Simulation summary

At the PBEsol level, alpha-AlF3 (space group R-3c) shows a cell volume per atom of 11.0 Å³ per atom. Measurements on it find a volume of 10.90 Å³/atom (diffraction).
At the PBE+D3(BJ) level, hexagonal ordered In0.5Ga0.5Se (space group P-6m2) shows a cell volume per atom of 26.8 Å³ per atom.
According to PET-OMat-S (machine-learned potential), orthorhombic TiZrW2N4 (space group Pmm2) has a cell volume per atom of 10.5 Å³ per atom.
At the r2SCAN+rVV10 level, tetragonal Al4Pd4ZrSr (space group P4mm) (with the lattice vectors of SrZrPd4Ga4) shows a N(E) within ~0.2 eV of EF of 0.591 states/eV per atom.
According to PBEsol, ilmenite potassium metaantimonate has a computed minimum vertical band gap of 2.717 eV.
At the PBE level, tetragonal Y4Sb2O (space group I4/mmm) shows a volumetric mass density of 5.956 g/cm³ and a cell length a of 4.502 angstrom.
According to MEAM (force field), rhombohedral Ni3Co (space group R-3m) (-1.5% uniaxial strain parallel to [0001]) has an energy difference ΔE with respect to the unstrained lattice of 2.287 meV per atom and a longitudinal stress in uniaxial tension (+) or compression (−) of -4.465 GPa.
According to PBEsol, a nanosheet of ZrHfSe2Te2 (uniaxial strain of +3% parallel to the shortest primitive vector) (remark: doubtful) has a N(E) within ~0.2 eV of EF of 0.114 states/eV per atom.
At the PET-MAD-S 1.6+D3(BJ) (machine-learned potential) level, Al4Se3S (space group P-6m2) shows a G_Hill of 18.50 GPa, a Young's modulus (Voigt–Reuss–Hill average) of 46.54 GPa, an elastic constant C11 of 104.9 GPa, an elastic constant C12 of 29.33 GPa, an elastic constant C13 of 9.28 GPa and an elastic constant C33 of 33.56 GPa.
At the r2SCANh level, TaVO5 (space group P21/m) (at 20 GPa) shows a computed energy gap of 2.74 eV.
At the PBE level, rhombohedral boron phosphide (space group R-3m) shows a computed energy gap of 0.77 eV. Measurements on BP (sphalerite) find a band gap of 2.1 eV (298 K, approximate).
According to PBE+D3(BJ), tetragonal tungsten trisulfide (space group P4/nmm) has a cell volume per atom of 28.3 Å³ per atom.